How well do first-principles methods describe anti-Ruddlesden-Popper Ba4Sb2O (I4/mmm)?

Volume
- calculated, MACE-MPA-0 (machine-learned potential): 37.18 Å³/atom
- calculated, PBE: 36.76 Å³/atom
- calculated, SevenNet-l3i5 (machine-learned potential): 37.52 Å³/atom
- calculated, MACE-MPA-0+D3(BJ) (machine-learned potential): 35.79 Å³/atom
- calculated, r2SCAN: 36.5 Å³/atom
- calculated, RPBE: 37.94 Å³/atom
- calculated, SCAN: 36.34 Å³/atom
- calculated, PBEsol: 35.2 Å³/atom
- calculated, LDA: 33.96 Å³/atom
- calculated, HSE06: 36.31 Å³/atom
- calculated, r²SCAN+rVV10: 35.87 Å³/atom
- calculated, PBE+D3(BJ): 35.43 Å³/atom
- calculated, PET-OMat-S+D3(BJ) (machine-learned potential): 36.12 Å³/atom
- experiment: 33.55 Å³/atom (diffraction)

Lattice constant a
- calculated, r2SCAN: 5.275 Å
- calculated, PBE: 5.285 Å
- calculated, PBEsol: 5.251 Å
- experiment: 5.116 Å (diffraction)

Lattice constant c
- calculated, PBEsol: 18.1 Å
- calculated, r2SCAN: 18.36 Å
- calculated, PBE: 18.42 Å
- experiment: 17.946 Å (diffraction)